Crystal & Space group & System & Functional & Volume [Å³ per atom] & lab value \\
\hline
barium disilicide & P6/mmm & - & PBEsol & 24.1 & volume 26.87 Å³/atom (diffraction) \\
LaSc3GaN5 & R3m & - & r2SCAN & 12.2 & - \\
CsRbP2F8 & C2 & - & r2SCAN & 19.5 & - \\
Hg6S2Te3Se & P1 & - & PBEsol & 30.2 & - \\
Ce6Ga2ON & Fm-3m & - & MACE-MPA-0 (machine-learned potential) & 22.8 & - \\
Fe2CrCSn & P4/mmm & uniaxial strain ε = -3% along [001] & PBEsol & 11.2 & - \\
Au2BrI & P-421m & pressure: 0.5 GPa & LDA & 26.9 & - \\
Hg4MgS4Te & Imm2 & - & LDA & 25.9 & - \\
AgCa2GaSe4 & I-42m & - & HSE06 & 30.3 & - \\
Sc6AlGaSi4 & C2/m & - & HSE06 & 18.6 & - \\
NiB2 & Pmmn & - & MS-B86bl & 7.9 & - \\
CdVAlO4 & Imma & - & r2SCAN & 11.1 & - \\
TiW2RuN4 & P-3m1 & - & r2SCAN+SOC & 10.0 & - \\
YGa3 & Pm-3m & - & HSE06 & 19.5 & - \\
CoNi3Cu2 & P3m1 & - & r2SCAN & 10.8 & - \\
Ti7VC4 & R3m & - & PBEsol & 12.7 & - \\
GaAl2N3 & P63mc & (0001)-plane biaxial strain: +1% & PET-OMat-S (machine-learned potential) & 11.2 & - \\
HfV5 & P-3m1 & - & AM05 & 14.3 & - \\
ScTi2Si2 & P4/mbm & - & HSE12s & 16.1 & - \\
Nb5In & P4/mmm & (001)-plane biaxial strain: +2.4% & r2SCAN+D3(BJ)-ATM & 18.9 & - \\
CsRbMg2P2 & P4mm & - & PET-OMAD-S (machine-learned potential) & 27.2 & - \\
ScInAl2N4 & R3m & - & r2SCAN & 10.2 & - \\
SnAu2InSb2 & P-4m2 & - & AM05 & 25.0 & - \\
PoGa2S4 & I4/m & (001)-plane biaxial strain: +2.4% & r2SCAN+rVV10 & 24.8 & - \\